Simulation summary

When ZnMoO₄ [I4₁/a] (at 4 GPa) is calculated with r2SCAN (remark: without LO-TO splitting), the highest optical phonon frequency at Γ is 872 1/cm. Experiment gives ZnMoO4 (P2/c) at ambient pressure a highest zone-centre phonon of 878 cm⁻¹ (powder, FT-Raman).

When PtCu₅ [P-62m] is calculated with PET-OMat-S (machine-learned potential), the lowest zone-center optical phonon frequency (negative if imaginary) is 96.37 1/cm.

We ran r²SCAN0 on BaTl₂S₂Se₂ [Cccm] and found that its calculated smallest valence-to-conduction band gap at the same k-point is 3.041 eV.

We ran r2SCAN on TaMoCuPt [Pmmm] (on the lattice of TaMoIrPt) and found that its mean nearest-neighbor separation is 2.776 Å and its average distance from the Cu site to its 12 nearest neighbors is 2.793 Å.